* rutile VO2, -0.75% biaxial strain parallel to (110): r²SCAN volume 9.6 Å³/atom; vs measured: unstrained VO2 (P42/mnm): volume = 9.77 Å³/atom (diffraction)
* TaNbC2 (R3m): GGA-PBEsol (remark: doubtful) ρ_ab (phonon-limited, 300 K) 27.25 μΩ cm, phonon contribution to the c-axis resistivity at 300 K 74.75 μΩ cm, electron-phonon coupling constant λ 0.094, electron mean free path (EMFP) at 300 K 24.00 nm
* Cr2MoRh9 (P-3m1): HSE (remark: doubtful) enthalpy of formation -0.21 eV atom⁻¹
* AlGa3Si2O10 (Pnn2): HSE calculated bandgap energy 5.68 eV